Simulation summary

HfPt6Al (P4/mmm) by PBEsol → V/N 15.2 A^3/atom
NaLi4NBr2 (R-3m) by r2SCAN → V/N 16.5 A^3/atom
Al₂PAs (P-1) by HSE06 → V/N 16.9 A^3/atom
RuIr4Co3 (P4/mmm) by r2SCAN → V/N 13.0 A^3/atom
orthorhombic CaZrO3 (Pnma) by PBEsol → V/N 12.8 A^3/atom; vs lab value: volume = 12.87 Å³/atom (diffraction)
IrLa₃ (Pnma) by r2SCAN → V/N 31.5 A^3/atom
BiHfSr₂O₆ (P2₁/c) by PBEsol → V/N 14.4 A^3/atom
Cr2Pd2AgAu3 (Fmmm) by PBEsol → V/N 15.6 A^3/atom
ZnAg₂SiS₂Se₂ (P1) by MACE-MPA-0 (machine-learned potential) → V/N 23.2 A^3/atom
Ga₃AlBa₂O₈ (P3) by HSE06 → V/N 15.7 A^3/atom
BiNiLa₃ (R-3m) by r2SCAN → V/N 31.9 A^3/atom
Sn₂CdPbSe₄ (Pmmm) by MS-PBEl → V/N 26.8 A^3/atom
Re₂U (P6₃/mmc) by PBEsol → V/N 17.6 A^3/atom; vs lab value: volume = 18.24 Å³/atom (diffraction)
AgSbS3 (C2/m) by r2SCAN → V/N 24.1 A^3/atom
Yb3AgHg2Ge3 (Amm2) by MACE-MPA-0 (machine-learned potential) → V/N 22.5 A^3/atom
NiCo₂Te₆ (P-31m) by LDA → V/N 21.1 A^3/atom
ScPb2BiO6 (P21/c) by MACE-MPA-0 (machine-learned potential) → V/N 14.6 A^3/atom
LiNa₃B₄C₄ (P-6m2) by r2SCAN → V/N 9.1 A^3/atom
In₈Sr (I4/mmm) by r2SCAN → V/N 27.5 A^3/atom
TaBa₂RbO₅ (Immm) by MACE-MPA-0 (machine-learned potential) → V/N 18.7 A^3/atom
α-cristobalite SiO2 (P41212) by HSE06 → V/N 15.1 A^3/atom; vs lab value: volume = 14.40 Å³/atom (338 K, diffraction)
Ti₂HfGeO₈ (Immm) by MACE-MPA-0 (machine-learned potential) → V/N 11.0 A^3/atom
Y₂Ba₂SbAs (Cmcm) by PBEsol → V/N 32.2 A^3/atom
BiInSe₂ (R3m) by r2SCAN → V/N 30.3 A^3/atom